Cs in Im-3m by SevenNet-0 (machine-learned potential) (remark: doubtful: the result may have an error that comes from the set-up or the analysis) => V/N 108.1 A^3/atom [experimental value: volume 111.66 Å³/atom (78 K, diffraction)]
Pt3PdGeSi3 in Pm, +3% biaxial strain in the (100) plane by optB88-vdW => V/N 16.4 A^3/atom
B20 MnSi in P213, +1% biaxial strain in the (111) plane by PET-OMat-S (machine-learned potential) => V/N 11.7 A^3/atom [experimental value: unstrained MnSi (P213): volume 11.84 Å³/atom (diffraction)]
ZnCdBi4O12 in Pm by PET-OMat-S+D3(BJ) (machine-learned potential) => V/N 14.1 A^3/atom
Sr3Ru2SnO9 in P4/mmm, -1% biaxial strain in the (110) plane by MACE-MPA-0 (machine-learned potential) => V/N 12.9 A^3/atom
Mg5Cd3S8 in P-4, +0.5% uniaxial strain along [100] by PBEsol => V/N 23.3 A^3/atom
Hf2TiS6 in P-3m1 by PBE+D3(BJ) => V/N 20.4 A^3/atom
BaSrTi2O6 in Pm, +1.5% uniaxial strain along [100] by PBE => V/N 12.9 A^3/atom
PbHfO3 in I4/m by r²SCAN => V/N 16.8 A^3/atom [experimental value: PbHfO3 (Pbam): volume 13.97 Å³/atom (diffraction)]
Ta2NbW3 in Cmmm, +2% biaxial strain in the (001) plane by r²SCAN => V/N 17.1 A^3/atom
In in Fm-3m by LDA => V/N 24.8 A^3/atom [experimental value: In (I4/mmm): volume 26.14 Å³/atom (diffraction)]
Ni2HfTiO6 in R3, +1.6% biaxial strain in the (0001) plane by r²SCAN => V/N 10.8 A^3/atom